Computed values

[DFT-HSE06] NaSbS2 in R3m: calculated band gap = 1.29 eV; vs lab value: NaSbS2 (C2/c): optical gap 1.73 eV (at room temperature, by diffuse reflectance, on a powder)
[DFT-HSE06] Al4As3InNP in Cm, #8, in the Al4GaNPAs3 lattice: calculated band gap = 1.62 eV
[PBEsol+SOC] B2Ni2Ta in I4/mmm, #139: calculated band gap = 0.00 eV
[LDA (VWN)] Sn7GeAs8Se8 in P2: calculated band gap = 1.09 eV
[DFT-HSE06] Ca2InGaN2 in P4mm, at 3 GPa: calculated band gap = 0.00 eV
[SCAN] stannite CdCu2S4Sn, at a pressure of 1.5 GPa: calculated band gap = 0.36 eV; vs lab value: CdCu2S4Sn (tetragonal, I-42m) at ambient pressure: band gap 1.39 eV
[rev-vdW-DF2] AsIRa2 in R-3m, #166: calculated band gap = 1.17 eV
[DFT-PBEsol] CdPb3S3Se in Pmmm, #47: calculated band gap = 0.00 eV
[DFT-HSE06] Al2In3P2Sb3 in R3m, #160, +3% uniaxial strain parallel to [1-100]: calculated band gap = 0.00 eV
[DFT-r2SCAN] In2N7Sc3Y2 in R3m, #160, under biaxial strain of -3% in the (0001) plane: calculated band gap = 0.82 eV
[DFT-PBEsol] Ge2Lu2O7 in C2/m, #12, in the Lu2Si2O7 lattice: calculated band gap = 3.92 eV
[DFT-HSE06] GaLiS2 in I-42d, #122: calculated band gap = 4.26 eV; vs lab value: GaLiS2 (orthorhombic Pna21): band gap 4.15 eV (single crystal, optical absorption)